{"compound": "CO2 (carbon dioxide)", "space_group": "Pbcn", "method": "HLE17", "computed E_g (direct) [eV]": 8.287}
{"compound": "C12H16CdN2O8", "space_group": "C2/m", "system": "at 4.5 GPa", "method": "DSH", "computed E_g (direct) [eV]": 5.977}
{"compound": "B2Al2NP3", "space_group": "P3m1", "system": "+0.5% uniaxial deformation along [11-20]", "method": "HSE06", "computed E_g (direct) [eV]": 0.472}
{"compound": "OF2 (oxygen difluoride)", "space_group": "Pnma", "system": "at 4 GPa", "method": "HSE06+D3(BJ)", "computed E_g (direct) [eV]": 5.150}
{"compound": "C10H18Br2N4S2Sn", "space_group": "P-1", "system": "+1.2% uniaxial deformation along [010]", "method": "HISS", "remark": "doubtful: the cells may differ in a second way, such as a distortion that only some of them made, so their differences needn't come from the stated change", "computed E_g (direct) [eV]": 5.007, "harmonic mean of the directional hole effective masses [m₀]": 2.953}
{"compound": "Li2Ge2Te3", "space_group": "C2/m", "method": "MS2", "computed E_g (direct) [eV]": 0.787}
{"compound": "ordered Al1.5Ga0.5Se3", "space_group": "Cm", "system": "-1.5% biaxial strain parallel to (001)", "method": "HSEsol", "computed E_g (direct) [eV]": 2.753}
{"compound": "CsCl-type strontium sulfide", "method": "SOGGA11-X", "computed E_g (direct) [eV]": 4.581, "observed": "SrS (phase not stated): smallest direct gap 4.83 eV (2 K, at X)"}
{"compound": "COS", "space_group": "R3m", "method": "HSE06+D3", "computed E_g (direct) [eV]": 6.374}
{"compound": "Tl2GeSe3", "space_group": "P-1", "system": "-1.5% biaxial strain parallel to (001)", "method": "PBEsol", "computed E_g (direct) [eV]": 0.938, "observed": "unstrained Tl2GeSe3 (triclinic, P-1): band gap 1.7 eV"}
{"compound": "C4N4O4Ge", "space_group": "P2_1/c", "system": "using the C4N4O4Si cell parameters", "method": "B3LYP", "computed E_g (direct) [eV]": 7.109}
{"compound": "LaSiTe3", "space_group": "P-31m", "method": "revM06", "computed E_g (direct) [eV]": 3.123}
{"compound": "Ba4Zn2PNAs2", "space_group": "Pm", "system": "-1% biaxial strain parallel to (001)", "method": "PBEsol", "computed E_g (direct) [eV]": 0.340}
{"compound": "ordered Si0.5Sn0.5", "space_group": "I-4", "system": "+1.6% biaxial strain parallel to (001)", "method": "evGW@r2SCAN", "computed E_g (direct) [eV]": 1.338}
{"compound": "C6H6BFO2", "space_group": "P21/c", "system": "+2% biaxial strain in the (010) plane", "method": "HSE06+D3", "computed E_g (direct) [eV]": 4.980, "E_strained − E_unstrained [meV/atom]": 0.322, "direction-averaged in-plane stress σ_ip (positive for tension) [GPa]": 0.578}
{"compound": "MgZn2O3", "space_group": "P3m1", "method": "GW (G0W0@PBE)", "computed E_g (direct) [eV]": 2.634, "observed": "MgZn2O3 (alloy, P63mc): band gap 3.99 eV (film, optical transmission)"}
{"compound": "Al6Si5", "space_group": "R-3c", "system": "+1% uniaxial deformation along [0001]", "method": "MN12-SX", "computed E_g (direct) [eV]": 1.296, "harmonic mean of the directional hole effective masses [m₀]": 0.394}
{"compound": "MgLa2HfO6", "space_group": "R-3", "system": "using the MgLa2GeO6 cell parameters", "method": "evGW0@PBEsol", "computed E_g (direct) [eV]": 8.413}
{"compound": "ZnTiN2", "space_group": "Pna21", "method": "B3PW91", "computed E_g (direct) [eV]": 4.304}
{"compound": "Sr2Ca2AsBiO", "space_group": "I4mm", "method": "PBEsol", "computed E_g (direct) [eV]": 0.843}
{"compound": "MgCdZn4O6", "space_group": "P3", "method": "GW (G0W0@r2SCAN)", "computed E_g (direct) [eV]": 2.518}
{"compound": "Sc2LiAgSe4", "space_group": "Ima2", "method": "r2SCANh", "computed E_g (direct) [eV]": 1.555}
{"compound": "KAu2PSe4", "space_group": "I222", "method": "HSE06", "computed E_g (direct) [eV]": 2.162, "harmonic mean of the directional hole effective masses [m₀]": 0.619}
{"compound": "C2N2Te3", "space_group": "Pnma", "system": "at 0.5 GPa", "method": "evGW0@PBEsol", "computed E_g (direct) [eV]": 2.923}